DFT results

## rhombohedral sodium indium selenide (NaInSe2) in R-3m, rhombohedral
PBEsol results
a-axis length: 3.972 Å
cell parameter along the c axis: 20.90 Å
density: 5.158 g/cc
average nearest-neighbor distance: 2.823 Å
minimum distance between any two atoms: 2.762 Å
measured: a = 3.972, c = 20.89 Å (diffraction)

## monoclinic Ga4PAsSb2 in Cm, monoclinic
PET-OMat-S (machine-learned potential) results
E_form: -0.22 eV/atom